{"compound": "SnGePCl", "system": "sheet, +2.25% biaxial strain in its plane", "method": "rev-vdW-DF2", "electron band mass [m0]": 0.22}
{"compound": "ordered Si0.5Ge0.5", "space_group": "Pm, no. 6", "method": "Tersoff (force field)", "polycrystalline shear modulus in the Voigt-Reuss-Hill approximation [GPa]": 56.12, "E_VRH [GPa]": 138.4, "polycrystalline Poisson's ratio ν (Hill average)": 0.233, "empirically estimated Vickers hardness [GPa]": 8.474, "longitudinal sound velocity vl (polycrystalline) [km s⁻¹]": 6.402, "transverse wave speed cT in a polycrystalline solid [km s⁻¹]": 3.778}
{"compound": "BaSe", "space_group": "Fm-3m", "system": "on the lattice of BaS", "method": "PBE", "polycrystalline shear modulus in the Voigt-Reuss-Hill approximation [GPa]": 24.95, "E_VRH [GPa]": 65.19, "elastic constant C11 [GPa]": 130.3, "elastic constant C12 [GPa]": 18.98, "elastic constant C44 [GPa]": 13.59}
{"compound": "ordered Zr0.25Ti0.75Si", "space_group": "Pm, no. 6", "system": "(001) in-plane biaxial strain of +2.4%", "method": "PBEsol", "mean density of states in a window of roughly ±0.2 eV centred on EF [states/eV per atom]": 0.316, "strain energy [meV per atom]": 14.74, "half-trace of the in-plane stress tensor (compression negative) [GPa]": 6.429}
{"compound": "α-cesium lead triiodide", "method": "AM05", "electron band mass [m0]": 0.17}
{"compound": "Pb2HfNbO6 (lead hafnium niobium oxide)", "space_group": "P4/mmm, no. 123", "system": "P4/mmm atomic arrangement with 33% mixed pairs", "method": "optB88-vdW", "remark": "doubtful: it includes the strain energy of another functional's geometry", "ΔE vs. Fm-3m order [meV per atom]": -12.73}
{"compound": "D022 TiAl3", "space_group": "I4/mmm", "method": "EAM (force field)", "remark": "doubtful: it relaxed to a cell whose proportions differ from the given one's by over 8%", "mean atomic volume [Å³/atom]": 17}
{"compound": "intermetallic MnFe2Co2", "space_group": "Fmmm, no. 69", "system": "(001) in-plane biaxial strain of -3%", "method": "PBE", "calculated bandgap [eV]": 0.0}
{"compound": "ordered Si2.5Ge0.5C2", "space_group": "R3m, no. 160", "method": "PBEsol", "mean atomic volume [Å³/atom]": 12}
{"compound": "Mn2FeSSe2", "space_group": "P3m1, no. 156", "method": "PBEsol", "ΔEf [eV/atom]": -0.3}
{"compound": "KCdSb (potassium cadmium antimonide)", "space_group": "P4/nmm, no. 129", "system": "(001) in-plane biaxial strain of +2%", "method": "PBEsol", "lowest zone-centre optic mode frequency (negative when imaginary) [1/cm]": 40.07}
{"compound": "Ag2PbSnS4", "space_group": "C2/m", "system": "+1.6% uniaxial strain along [100]", "method": "PBEsol", "mean atomic volume [Å³/atom]": 20}
{"compound": "TiSn3S2Se6", "space_group": "P3m1, no. 156", "system": "at 1.5 GPa", "method": "LDA", "mean atomic volume [Å³/atom]": 22}
{"compound": "ordered Hf0.5Zr0.5O2", "space_group": "Pmmn, no. 59", "method": "optB86b-vdW", "calculated bandgap [eV]": 4.2}
{"compound": "CrTiCP", "space_group": "Pm", "method": "PBEsol", "mean atomic volume [Å³/atom]": 11}
{"compound": "LiFeWO4 (lithium iron tungsten oxide)", "space_group": "P4322, no. 95", "method": "r2SCAN", "highest spin moment of any atom [μ_B]": 3.580}
{"compound": "MnN", "space_group": "I4/mmm", "method": "revPBE", "mean density of states in a window of roughly ±0.4 eV centred on EF [states/eV per atom]": 0.472, "highest spin moment of any atom [μ_B]": 2.943, "lab value": "MnN (θ, tetragonally distorted rocksalt, I4/mmm): ordered moment = 3.3 μB (for Mn, 298 K, neutron powder diffraction)"}
{"compound": "TaSi3C2Ge2", "space_group": "Cm, no. 8", "method": "MACE-MPA-0 (machine-learned potential)", "lowest zone-centre optic mode frequency (negative when imaginary) [1/cm]": 74.41}
{"compound": "HfPtS4 (hafnium platinum sulfide)", "space_group": "P2/m, no. 10", "system": "uniaxial ε_[001] = -4.5%, ε⊥ = 0", "method": "LDA", "remark": "doubtful", "electron band mass [m0]": 0.39}
{"compound": "BAlSb2", "space_group": "P-4m2, no. 115", "method": "PET-OMat-S (machine-learned potential)", "compression modulus [GPa]": 67}
{"compound": "rhombohedral double perovskite Ba2BiTaO6", "method": "PBEsol", "a-axis length [Å]": 6.075, "cell length c [Å]": 14.60, "D_calc [g/cm³]": 8.118, "mean distance to the closest neighbouring atom [Å]": 2.164}
{"compound": "α-quartz germania", "method": "rigid-ion Morse (force field)", "mean atomic volume [Å³/atom]": 17, "lab value": "volume = 13.54 Å³/atom (298 K, diffraction)"}
{"compound": "RuNiSi2 (ruthenium nickel silicide)", "space_group": "P21, no. 4", "system": "(001) in-plane biaxial strain of +1%", "method": "PBEsol", "strain energy [meV per atom]": 2.620, "half-trace of the in-plane stress tensor (compression negative) [GPa]": 3.592}
{"compound": "cubic cesium tin bromide", "system": "-2% [110] uniaxial strain", "method": "PET-OMat-S (machine-learned potential)", "mean atomic volume [Å³/atom]": 41}